Computed values

Within SevenNet-l3i5+D3(BJ) (machine-learned potential), WMo₃Se₄S₂Te₂ (Pm, No. 6) is found to have a cell volume per atom of 20.4 Å3/atom.
Within r2SCAN+D3(BJ), a Zr atom occupying a Hf lattice site (Zr_Hf) in HfSiTe (hafnium silicon telluride) (P4/nmm, No. 129) (with 25% zirconium) (remark: doubtful) is found to have a c-axis length of 9.892 Å.
A sheet of BiSbSe2Te was studied in HSE06@PBE, where its EA equals 4.46 eV.
Within RPBE, HfTiS2Se2 (Pm) (remark: doubtful) is found to have a density of electronic states g(E) within roughly 0.2 eV on either side of the Fermi level of 0.112 states/eV per atom.
Li₃NbTe₂S₂ (Cmm2, No. 35) was studied in PET-OMAD-S (machine-learned potential), where its cell volume per atom equals 30.5 Å3/atom.
Within PBE+D3(BJ), HfS₃ (hafnium trisulfide) (P2₁/m, No. 11) is found to have a computed min. direct gap of 1.145 eV. When HfS3 (monoclinic ZrSe3-type, P21/m) is measured, the smallest direct gap is 2.3 eV (nanostructure, UV-vis-NIR absorption).
Within HSE06@PBE, Ga₄AlAs₂PSb₂ (Cm, No. 8) is found to have a computed energy gap of 0.83 eV.
Within DFT (LDA), Ba₃SrS₄ (Pm3̄m, No. 221) (remark: doubtful: it includes the strain energy of another functional's geometry) is found to have a SrS–BaS mixing energy (Fm3̄m endmembers as reference) of 24.73 meV/atom.
Within DFT-PBEsol, a C atom occupying a N lattice site (C_N) (site 4 of 8) in GeSi₂N₄ (Pm, No. 6) (on 1 of 16 sublattice sites) is found to have an a-axis lattice constant of 7.781 Å, a b-axis lattice constant of 2.986 Å, a c-axis length of 7.810 Å, an average bond length at the dopant site (3 nearest neighbors) of 1.824 Å and a relative change in mean atomic volume of 1.267 %.
Within PET-OMat-S (machine-learned potential), a Hf atom occupying a W lattice site (Hf_W) in CoWP (Pnma, No. 62) (on 1 of 8 sublattice sites) is found to have an energy of substitution of -1.90 eV.
4H-silicon carbide was studied in DFT-PBE, where its a-axis lattice constant equals 3.099 Å and its c-axis length equals 10.14 Å. In the lab, it shows a = 3.073, c = 10.05 Å (4H).
The (11-20) surface of In2Ga2AlAs5 (R3m) (8.2 Å film) was studied in DFT-PBEsol, where its EA equals 4.02 eV.